Calculated properties

Experiment gives Sm4Mo4O11 (Pbam) a volume of 13.16 Å³/atom (293 K, diffraction). With r²SCAN+U, we obtain for Sm4Mo4O11 (Pbam, No. 55) an average volume per atom of 13.4 Å3/atom.